Task: estimate the r2SCAN+rVV10 result for Ag2HgSnTe3S (Cm).
Answer: magnetic moment 0.00 μB/atom

Q: What does DFT-HSE06 give for Ba3Lu2O6 (Cmce)?
A: The magnetic moment is 0.00 μB/atom.

Q: What does r2SCANh, of the electrons alone, at long wavelengths give for Y3In5O12 (Ia-3d)?
A: The birefringence magnitude is 0.000 and the refractive index is 1.988.

Task: estimate the DFT-r2SCAN result for BaCo2N2 (I4/mcm) (remark: the magnetic order is undecided).
Answer: magnetic moment 0.00 μB/atom

Task: estimate the Boltzmann equation in r2SCAN+U result for NiMnV4O12 (C2) (remark: without scattering by spins).
Answer: ratio of maximum to minimum directional lattice thermal conductivity at 300 K from the Boltzmann transport equation with r2SCAN+U 1.83, κ_lat along the lowest-conductivity axis (T = 300 K, BTE, r²SCAN+U) 2.05 W/(m·K) and average κ_lat (r2SCAN+U, 300 K) 2.69 W/(m·K)

Q: What does DFT-r2SCAN give for Na12Hg (Im-3)?
A: The formation energy is -0.03 eV/atom.

Task: estimate the anisotropic Eliashberg theory in r2SCAN result for Ti4CN (P21/c).
Answer: superconducting transition temperature from anisotropic Eliashberg theory with the r2SCAN functional 0.2 K

Q: What does r2SCAN's bands fitted to HSE06's (with spin-orbit coupling) give for CaBeSi2As4 (I-4)?
A: The HSE06 band gap of the underlying bands, including spin–orbit coupling is 1.48 eV.

Task: estimate the r2SCAN+rVV10 result for Tb5SnTe5 (C2/m).
Answer: formation energy -1.56 eV/atom

Q: What does DFT-HSE06 give for Ca3MoO6 (R-3)?
A: The computed smallest valence-to-conduction band separation at the same k-point is 4.02 eV and the computed Eg (with SOC) is 4.01 eV.

Q: What does DFT-r2SCAN give for Ca2CuAlSe4 (I-42m)?
A: The formation energy is -1.31 eV/atom.

Q: What does r2SCAN+rVV10 give for Zn5In2Te8 (C2) (temperature: 300)?
A: The c-axis lattice thermal conductivity at 300 K from the Boltzmann transport equation with r2SCAN is 5.29 W/(m·K).

Q: What does DFT-r2SCAN give for Sr3CaHg (Cm) (remark: the magnetic order is undecided)?
A: The magnetic moment is 0.08 μB/atom.

Q: What does DD-r2SCANH with spin-orbit coupling give for Ba3Ge2Sb4 (P21/c)?
A: The DD-r2SCANH minimum direct gap minus fundamental gap is 0.08 eV.

Q: What does r2SCAN+U give for ZnCoFe4O8 (F-43m)?
A: The MFP above which phonons contribute half of κL at 300 K from the Boltzmann transport equation with r²SCAN+U is 185.3 nm and the four-phonon scattering fraction for heat-carrying modes at 300 K from the Boltzmann transport equation with r2SCAN+U is 4.8 %.

Experiment gives La2CoO4 (Cmce) a volume of 13.50 Å³/atom (diffraction).
Task: estimate the DFT-r2SCAN result for K2NiF4-type La2CoO4.
Answer: average volume per atom 13.6 Å3/atom

Q: What does r2SCAN+rVV10 give for Dy2ZrS5 (Pnma)?
A: The shear modulus G is 51 GPa and the modulus of elasticity in tension is 130 GPa.

Q: What does DFT-r2SCAN give for MgAg2In(110) (Fm-3m)?
A: The surface energy σ is 0.77 J m⁻².

Q: What does r2SCAN+U give for Ba2FeUO6 (Fm-3m)?
A: The shear modulus G is 73 GPa and the modulus of elasticity in tension is 188 GPa.

Task: estimate the DFT-r2SCAN result for Cu6MnNbSe8 (F-43m) (remark: without scattering by spins).
Answer: lattice contribution to the thermal conductivity along a at 300 K (Boltzmann transport, r2SCAN functional) 4.98 W/(m·K), component of the lattice thermal conductivity tensor along b at 300 K (DFT-r2SCAN, BTE) 4.98 W/(m·K), c-axis lattice thermal conductivity at 300 K from the Boltzmann transport equation with r2SCAN 4.98 W/(m·K), average LTC at 300 K excluding isotope scattering, from r2SCAN Boltzmann transport calculations 5.04 W/(m·K) and lattice thermal conductivity along the most conductive direction at 300 K (BTE, r2SCAN) 4.98 W/(m·K)

Task: estimate the r2SCAN, from the Fermi surface result for W2GaC (P63/mmc).
Answer: mean intraband plasma frequency 5.95 eV

Q: What does phonons alone in r2SCAN, at 300 K give for Zr4N (Cmce)?
A: The r2SCAN electron mean free path at 300 K, including any spin-orbit correction is 5.8 nm and the phonon contribution to the electrical resistivity at 300 K at the r2SCAN level, with any spin-orbit coupling (SOC) correction included is 52.21 μΩ cm.

In the lab, Lu2O3 (Ia-3) shows an electronic permittivity of 4.
Q: What does DFT-r2SCAN give for lutetium oxide (Lu2O3) (Ia-3)?
A: The optical dielectric constant calculated with r2SCAN is 3.87.

Task: estimate the DFT-r2SCAN result for Ti4SiC2(20-21) (P63/mmc).
Answer: surface energy σ 2.18 J m⁻²